Task: estimate the PET-OMat-S+D3(BJ) (machine-learned potential) result for Cd<sub>6</sub>TeS<sub>5</sub> (space group #157).
Answer: shear modulus (Hill average) 14.88 GPa, Young's modulus (Hill average) 40.91 GPa, elastic constant C11 75.21 GPa, elastic constant C12 47.05 GPa, elastic constant C13 39.46 GPa and elastic constant C33 86.83 GPa

Task: estimate the LDA (VWN) result for Sc2AsSb (space group P4/mmm).
Answer: density of states within about 0.2 eV of the Fermi level 0.151 states/eV per atom and mean Fermi velocity 5.784 10⁵ m/s

Q: What does LDA give for α-lead(II) oxide (space group #129) (uniaxial strain ∥ [100]: +1%)?
A: The volume is 19.0 Å³/atom.
Experiment gives unstrained PbO (P4/nmm) a volume of 19.88 Å³/atom (300 K, diffraction).

Q: What does Stillinger-Weber (force field) give for Cd<sub>2</sub>SeTe (space group #160)?
A: The bulk modulus is 47 GPa.

Task: estimate the r2SCAN result for Pt2Pd8MgInGe2 (space group I4/mmm) (+3.6% biaxial strain in the (001) plane).
Answer: strain normal to the (001) plane -4.509 %

Task: estimate the HSEsol result for TiNi2Al (space group P4/mmm) (remark: without LO-TO splitting).
Answer: highest zone-center phonon 354 cm-1

Q: What does HSE06 give for Ti<sub>4</sub>Sr<sub>4</sub>O<sub>11</sub> (space group #38)?
A: The magnetic moment is 0.09 μB/atom.

Task: estimate the MACE-MPA-0 (machine-learned potential) result for CoFe (space group Cmme) (+1.12% shear strain between [010] and [100]).
Answer: energy relative to the unstrained cell 0.612 meV/atom and shear stress 1.512 GPa

Q: What does PBEsol give for Sn<sub>3</sub>Ga<sub>3</sub>Cu<sub>4</sub> (space group #156)?
A: The formation energy is -0.06 eV/atom.

Q: What does r2SCAN give for strontium trisulfide (SrS<sub>3</sub>) (space group #113)?
A: The elastic Debye temperature is 322.8 K.

Task: estimate the HSE06 result for TiO (space group P-62m) (-1.5% biaxial strain in the (0001) plane).
Answer: volume 9.9 Å³/atom
Experiment gives unstrained TiO (Fm-3m) a volume of 9.11 Å³/atom (diffraction).

Task: estimate the PBEsol result for Na<sub>2</sub>Cs<sub>3</sub>Cl<sub>3</sub>IBr (space group #119).
Answer: volume 40.4 Å³/atom